Co7Ge2Si2 (space group P3m1) by SevenNet-l3i5 (machine-learned potential) → formation energy per atom -0.24 eV per atom
magnesium iodide (MgI2), two-dimensional structure, uniaxial strain εyy = -0.8%, y in-plane and ⊥ shortest lattice vector by HSE06@PBE → E_vac − E_CBM 2.35 eV
yttrium tantalate (YTaO4) (space group I-4m2), +2.4% biaxial (001) strain at constant perpendicular cell length by PBEsol → theoretical minimum direct band gap 2.846 eV [measured: unstrained YTaO4 (C2/c): optical gap 5.0 eV (single crystal, absorption edge from Tauc plots of polarized transmittance)]
AlBN2 (space group P-6m2) by MACE-MPA-0 (machine-learned potential) (remark: doubtful: it includes the strain energy of another functional's geometry) → formation energy per atom -0.46 eV per atom
Pb2BrI3 (space group P3m1) by BLYP+D3 → me* 0.47 mₑ
SnSi4C5 (space group P3m1), uniaxial strain ∥ [11-20]: +4.5%, transverse dimensions constant by PBE+D3(BJ) → reciprocal of the direction-averaged inverse hole effective mass 0.608 mₑ, E_strain 28.44 meV/atom, uniaxial tensile stress (negative in compression) 16.99 GPa
YPb3 (space group Pm-3m) by optB88-vdW → C44 14.97 GPa, Poisson's ratio (Hill) 0.429, aggregate compressional wave velocity VP 2.366 km s⁻¹, shear sound speed (polycrystalline) 0.833 km s⁻¹, ΘD (elastic) 90.60 K
WSeTe (space group P63mc) by GW (G0W0 from PBE) → theoretical band-gap energy 1.10 eV
Fe3Co4Ni2Si3 (space group P-3m1), -2% (0001) biaxial strain by PBE → relative change in the (0001) interplanar spacing 1.936 %
ZrMnSn2 (space group Pmm2), ferromagnetic (010) planes stacked antiferromagnetically by PBE → magnetic moment 0.00 μ_B/atom
Ta2W4CN5 (space group P3m1) by PBEsol (remark: doubtful: it includes the strain energy of another functional's geometry) → formation energy per atom -0.73 eV per atom
TiCoNi2Al2 (space group Amm2), ε_[010] = +1.6%, uniaxial by MACE-MPA-0 (machine-learned potential) → E_strain 1.714 meV/atom, uniaxial tensile stress (negative in compression) 2.805 GPa
wurtzite zinc sulfide (space group P63mc), -1% (0001) biaxial strain by Stillinger-Weber (force field) → mean atomic volume 19.6 Å³/atom [measured: unstrained ZnS (P63mc): volume 19.81 Å³/atom (diffraction)]
GeSi15 (space group P3m1) by HSE06@PBE → theoretical minimum direct band gap 1.570 eV
cubic LaFeO3 (space group Pm-3m) by PBE → mean atomic volume 11.6 Å³/atom [measured: LaFeO3 (Pnma): volume 12.14 Å³/atom (275 K, diffraction)]
ScYN2 (space group P4/mmm), lattice parameters set to ScInN2 values by PBEsol0 (remark: doubtful: the step to a band edge, which was taken from another method's bands, may not hold here) → theoretical band-gap energy 1.47 eV
CoNi3Si8 (space group Pmmm), +1.5% biaxial (001) strain at constant perpendicular cell length by r2SCAN → average nearest-neighbor distance ⟨dNN⟩ 2.319 angstrom, min. Ni–1NN distance 2.324 angstrom, maximum distance from Ni to its first-shell neighbors 2.352 angstrom
In2TeS (space group Fmmm), -1% (001) biaxial strain by PBEsol → E_strain 1.218 meV/atom, average in-plane stress (σxx + σyy)/2 (tensile > 0) -0.679 GPa
Mg2InGaO5 (space group P63/mmc) by PBE → calculated density 4.758 g/cm^3, average nearest-neighbor distance ⟨dNN⟩ 1.996 angstrom, cell length a 3.376 angstrom, unit-cell parameter c 22.15 angstrom, average distance from the Mg site to its 4 nearest neighbors 2.006 angstrom
Au6GaAlCl12 (space group R-3m) by PBEsol → mean atomic volume 22.8 Å³/atom
Rb2Na2OBr2 (space group I4/mmm) by PBE+D3(BJ) → cell length a 5.547 angstrom, unit-cell parameter c 14.30 angstrom, calculated density 2.964 g/cm^3, average nearest-neighbor distance ⟨dNN⟩ 2.518 angstrom
Nb2CGe (space group R-3m) by SevenNet-0 (machine-learned potential) → formation energy per atom -0.55 eV per atom
Hf2TiVO8 (space group Cm) by PBE → max. atomic spin moment ms 1.071 μB
Rb3FeF6 (space group I4/mmm) by PBE → max. atomic spin moment ms 4.346 μB